{"compound": "VGa3O6", "space_group": "C2/c, monoclinic", "method": "r²SCAN+U", "magnetic moment [μB/atom]": 0.00}
{"compound": "CaMgFeTe3", "space_group": "P-1", "method": "r²SCAN", "formation energy from the elements [eV atom⁻¹]": -1.00}
{"compound": "GaSb3O6", "space_group": "P2_1/c, monoclinic", "method": "r²SCAN+rVV10", "magnetic moment [μB/atom]": 0.00}
{"compound": "Mo2YN5", "space_group": "P2_1/c, monoclinic", "method": "r²SCAN", "D_calc [g/cm3]": 5.16, "energy relative to competing phases [meV/atom]": 140, "E_coh [eV atom⁻¹]": 5.64}
{"compound": "Ba3Ti2O7", "space_group": "Fmm2", "method": "r²SCAN", "magnetic moment [μB/atom]": 0.00}
{"compound": "ordered AsTeI0.25Cl0.75", "space_group": "R3m, rhombohedral", "method": "r²SCAN+rVV10", "volume per atom [A^3/atom]": 28.8}
{"compound": "Te2S4", "space_group": "Cmc2_1, orthorhombic", "system": "spin-unpolarized", "method": "r²SCAN+rVV10", "calculated lowest direct bandgap [eV]": 1.77}
{"compound": "Be2SiO2NF", "space_group": "P21/m", "method": "r²SCAN", "D_calc [g/cm3]": 2.93, "E_coh [eV atom⁻¹]": 5.96}
{"compound": "CrLiTe2", "space_group": "Fd-3m, cubic", "method": "r²SCAN+rVV10", "maximum local moment m_max [μ_B]": 3.20, "magnetization [T]": 0.38, "energy change from FM to the most stable non-FM ordering [meV per magnetic atom]": 11, "experiment": "CrLiTe2 (P-3m1): ordered moment 3.09 μB (for Cr, 1.8 K, neutron powder diffraction)"}
{"compound": "Th2PaAuAs2", "space_group": "P-3m1", "method": "r²SCAN+rVV10", "D_calc [g/cm3]": 10.93, "energy relative to competing phases [meV/atom]": 151, "E_coh [eV atom⁻¹]": 5.98, "total density of states (TDOS) at EF [per eV per atom]": 0.90}
{"compound": "Li2Mg4BiSbTe2", "space_group": "Cm", "method": "r²SCAN+rVV10", "volume per atom [A^3/atom]": 28.4}
{"compound": "Ti4Fe3Cu", "space_group": "Im-3m", "system": "no spin", "method": "r²SCAN", "volume per atom [A^3/atom]": 13.0}